First-principles data

compound; symmetry; system; functional; result; measured
Lu₂O₃; P3̄m1, No. 164; at 8 GPa; r2SCAN; "a-axis lattice constant 3.530 Å; c lattice constant 5.615 Å; volumetric mass density 10.91 g/cc; mean NN distance 2.192 Å; average Lu-site bond length (7 nearest neighbors) 2.287 Å"; Lu2O3 (Ia-3) at ambient pressure: density 9.4 g/cm³ (powder)
Cu2Sc2STe3; C2; +1% biaxial strain in the (100) plane; r2SCAN; "a-axis lattice constant 13.68 Å; unit cell dimension b 4.471 Å; c lattice constant 6.499 Å; volumetric mass density 5.541 g/cc; mean NN distance 2.463 Å; shortest S nearest-neighbour distance 2.262 Å"; -
Al₂PAs; P3m1, No. 156; -; r2SCAN; "a-axis lattice constant 3.932 Å; c lattice constant 6.465 Å; volumetric mass density 3.066 g/cc; mean NN distance 2.395 Å; shortest Al nearest-neighbour distance 2.379 Å; longest Al–neighbour distance in the first coordination sphere 2.462 Å"; -
Ag₂HgCl₂Br₂; C2, No. 5; -; r2SCAN; "a-axis lattice constant 8.433 Å; unit cell dimension b 11.46 Å; c lattice constant 5.987 Å; volumetric mass density 5.146 g/cc; mean NN distance 2.581 Å; β (conventional cell) 133.8 °"; -
GaBr2I; C2/m; at 4 GPa; HSE06+D3; "a-axis lattice constant 11.85 Å; unit cell dimension b 7.005 Å; c lattice constant 7.050 Å; volumetric mass density 4.877 g/cc; mean NN distance 2.348 Å; shortest Br nearest-neighbour distance 2.255 Å"; -
TaPd; P4/nmm, No. 129; -; r2SCAN; "a-axis lattice constant 3.288 Å; c lattice constant 6.065 Å; volumetric mass density 14.56 g/cc; mean NN distance 2.695 Å"; -
GaAlP₂; P3m1, No. 156; +3% uniaxial strain along [11-20]; r2SCAN; "a-axis lattice constant 3.854 Å; c lattice constant 6.316 Å; volumetric mass density 3.182 g/cc; mean NN distance 2.364 Å; shortest Ga nearest-neighbour distance 2.366 Å; longest Ga–neighbour distance in the first coordination sphere 2.391 Å"; -
Pb₅STe₄; C2/m, No. 12; -; r2SCAN; "a-axis lattice constant 15.05 Å; unit cell dimension b 4.543 Å; c lattice constant 11.11 Å; volumetric mass density 7.925 g/cc; mean NN distance 3.141 Å; β (conventional cell) 119.4 °"; -
K₃Ta₂BiO₉; P3̄m1, No. 164; +1.5% biaxial strain in the (0001) plane; HSE06; "a-axis lattice constant 5.788 Å; c lattice constant 6.913 Å; volumetric mass density 6.889 g/cc; mean NN distance 2.171 Å; shortest O nearest-neighbour distance 1.988 Å; longest O–neighbour distance in the first coordination sphere 2.091 Å"; -
InGa₅B₂As₈; R3m, No. 160; -; r2SCAN; "a-axis lattice constant 3.900 Å; c lattice constant 77.16 Å; volumetric mass density 5.315 g/cc; mean NN distance 2.326 Å"; -
rhombohedral BiFeO₃; -; -2% biaxial strain in the (0001) plane; HSE06; "a-axis lattice constant 5.466 Å; c lattice constant 14.14 Å; volumetric mass density 8.521 g/cc; mean NN distance 1.996 Å; longest O–neighbour distance in the first coordination sphere 2.485 Å; out-of-plane strain ε⊥ for the (0001) orientation 1.127 %"; "unstrained BiFeO3 (R3c): density 8.4 g/cm³; unstrained BiFeO3 (R3c): a = 5.579, c = 13.869 Å (298 K, diffraction)"
RbKMgCl₄; I4mm, No. 107; -; r2SCAN; "a-axis lattice constant 4.966 Å; c lattice constant 15.94 Å; volumetric mass density 2.457 g/cc; mean NN distance 2.694 Å"; -
Ga₂AlAsSb₂; P3m1, No. 156; +2.25% uniaxial strain along [0001]; r2SCAN; "a-axis lattice constant 4.226 Å; c lattice constant 10.64 Å; volumetric mass density 4.892 g/cc; mean NN distance 2.571 Å; shortest Ga nearest-neighbour distance 2.484 Å; longest Ga–neighbour distance in the first coordination sphere 2.697 Å"; -
rocksalt HfN; Fm3̄m, No. 225; +1.6% uniaxial strain along [111]; r2SCAN; "a-axis lattice constant 4.535 Å; volumetric mass density 13.71 g/cc; mean NN distance 2.268 Å; shortest Hf nearest-neighbour distance 2.268 Å; longest Hf–neighbour distance in the first coordination sphere 2.268 Å; mean strain normal to the load axis -0.493 %"; "unstrained HfN (Fm-3m): density 14 g/cm³ (theoretical density); unstrained HfN (fcc, Fm-3m): a = 4.52 Å"
PtTa₂S₄Se₂; C2/m, No. 12; -; r2SCAN+D3(BJ); "a-axis lattice constant 12.18 Å; unit cell dimension b 3.305 Å; c lattice constant 9.962 Å; volumetric mass density 7.698 g/cc; mean NN distance 2.423 Å; β (conventional cell) 114.9 °"; -
CdInPS; R3m, No. 160; -; r2SCAN; "a-axis lattice constant 4.164 Å; c lattice constant 20.47 Å; volumetric mass density 4.704 g/cc; mean NN distance 2.536 Å; shortest P nearest-neighbour distance 2.532 Å; longest P–neighbour distance in the first coordination sphere 2.541 Å"; -